Simulation summary

* TiNi4 (R-3m): mBEEF net spin moment 0.40 μB/atom
* MnNiSi (Pnma): r2SCAN net spin moment 1.01 μB/atom; vs measured: saturation moment per atom = 0.8733 μB (saturation magnetization)
* Sc3Ru2Fe (Cmmm): PBEsol net spin moment 0.27 μB/atom
* Co3Al (Fm-3m): LDA net spin moment 0.92 μB/atom
* Pt4NiCu3 (P4/mmm): HSE06 net spin moment 0.20 μB/atom
* NpAl2 (P6/mmm): LDA net spin moment 1.07 μB/atom; vs measured: NpAl2 (Fd-3m): saturation moment per atom = 0.4033 μB (bulk magnetization)
* LaFeO3 (Pm-3m): HSE06 net spin moment 1.00 μB/atom; vs measured: LaFeO3 (orthorhombic perovskite, Pnma): saturation moment per atom = 0.0088 μB (single crystal, in a saturating field, weak ferromagnetic moment of canted antiferromagnet)
* inverse Heusler Mn2CoSi: LDA net spin moment 0.74 μB/atom
* Fe4MnCoPt4Ni2 (P4mm), 2 + 2 superlattice: r2SCAN net spin moment 1.78 μB/atom
* Ti4GaCuZn6 (P2/m), 1 + 1 superlattice: LDA net spin moment 0.27 μB/atom
* Gd3InO (Pm-3m): PBEsol+SOC net spin moment 4.19 μB/atom
* IrCo3 (Imm2): r2SCAN net spin moment 1.48 μB/atom